Simulation summary

We ran DFT-r2SCAN on RhTe2 [Pa-3] and found that its average volume per atom is 22.9 Å^3/atom. In the lab, it shows a volume of 22.27 Å³/atom (diffraction).
When a (111) slab of L12-ordered Fe₃Pt (6.5 Å thick film) is calculated with DFT-PBE, the average nearest-neighbor distance ⟨dNN⟩ is 2.631 angstrom, the film thickness (nucleus to nucleus) is 4.348 angstrom and the minimum distance between any two atoms is 2.617 angstrom.
We ran EAM (force field) on CoCu₂ [#139] and found that its average volume per atom is 11.6 Å^3/atom.
When a Ge-for-Bi substitution (Ge_Bi) in CuAu-type NaBi (dopant: Ge, 12.5%) is calculated with DFT-PBE, the cell parameter a is 3.422 angstrom, the length of lattice vector c is 4.899 angstrom, the average nearest-neighbor distance at the 12-coordinate dopant site is 3.409 angstrom and the relative change in mean atomic volume is -1.457 %.
When WSTe [P-3m1] (under -2.25% of biaxial strain in the (0001) plane (on the ordered crystal's own axes)) is calculated with DFT-HSE06, the theoretical largest eigenvalue gap in the neighborhood of the Fermi level is 0.750 eV and the theoretical highest occupied to lowest unoccupied eigenvalue gap is 0.750 eV.
We ran DFT-r2SCAN on a neutral vacancy on the N sublattice (V_N) in cubic indium nitride (simulation box of 32 atoms) and found that its average nearest-neighbor outward relaxation at the defect site is -0.039 angstrom and its largest displacement of a host atom is 0.039 angstrom.
We ran DFT-PBEsol on a freestanding sheet of PtPdSe₂Te₂ (remark: doubtful) and found that its IP is 5.10 eV.
When a Ti-for-Cr substitution (Ti_Cr) in Z-phase NbCrN (1 out of 8) is calculated with DFT-PBEsol, the electronic density of states near the Fermi level (within about 0.4 eV) is 0.429 states/eV per atom.
We ran DFT-r2SCAN on CuGaS₂ (copper gallium sulfide) [#31] and found that its cell parameter a is 3.779 angstrom, its b-axis lattice constant is 7.499 angstrom and its length of lattice vector c is 5.305 angstrom.
When a neutral Se vacancy (site 1 of 6) in a sheet of Bi3SbSe6 (20-atom cell, from the pure elements) is calculated with DFT-PBEsol, the formation enthalpy is 1.45 eV.
When W₃MoS₄TeSe₃ [#6] is calculated with rev-vdW-DF2, the average volume per atom is 19.8 Å^3/atom.
When NbMoTi₂Si₄ [#25] is calculated with DFT-PBEsol, the cell parameter a is 3.223 angstrom, the b-axis lattice constant is 7.896 angstrom and the length of lattice vector c is 4.598 angstrom.
When a (112̄0) slab of MgZnSe₂ [#156] (6.2 Å thick film) is calculated with PBE0@PBE, the theoretical electronic band gap is 4.10 eV.
When sphalerite-type cadmium telluride is calculated with DFT-PBE, the average volume per atom is 36.4 Å^3/atom. In the lab, it shows a volume of 34.01 Å³/atom (diffraction).
When a (112̄0) slab of Pd₂BiSb [#187] (4.2 Å thick film) is calculated with DFT-PBE, the average nearest-neighbor distance ⟨dNN⟩ is 2.656 angstrom, the film thickness (nucleus to nucleus) is 2.823 angstrom and the minimum distance between any two atoms is 2.632 angstrom.
When the (100) surface of orthorhombic NiGe [Pnma] (5.3 Å film) is calculated with DFT (LDA), the work function is 4.64 eV.
When a freestanding sheet of GeSSe [#10] (3-layer stack) is calculated with DFT-r2SCAN, the IP is 5.94 eV.
When the (11-20) surface of Ni2SSe [P-6m2] (3.5 Å film) is calculated with PET-OMat-S (machine-learned potential), the surface energy σ is 0.14 J/m^2.
We ran DFT (LDA) on a neutral S vacancy (site 6 of 6) in WMoS3Se [P3m1] (36-atom cell, from the pure elements) (remark: doubtful: it includes the strain energy of another functional's geometry) and found that its formation enthalpy is 3.61 eV.
When a (110) slab of RhCoAl₂ [#123] (8.3 Å thick film) is calculated with DFT-PBE, the work function is 4.83 eV.
When a Sc-for-Y substitution (Sc_Y) in YB₂C₂ [#127] (1 out of 8) is calculated with DFT-PBE, the energy of substitution is 0.53 eV.
When a neutral Zn vacancy (site 2 of 2) in MgZnO2 [P3m1] (32-atom cell) is calculated with DFT-r2SCAN, the total spin magnetic moment of the cell is 2 Bohr magnetons and the maximum spin magnetic moment on a single atom is 0.406 Bohr magnetons.
We ran DFT-PBEsol on CsMnP [#129] and found that its theoretical electronic band gap is 0.00 eV.
We ran DFT-PBE on MnRuAs [#189] and found that its electronic density of states near the Fermi level (within about 0.4 eV) is 0.573 states/eV per atom, its spin polarisation in the vicinity of the Fermi level is -27.09 % and its maximum spin magnetic moment on a single atom is 3.516 Bohr magnetons.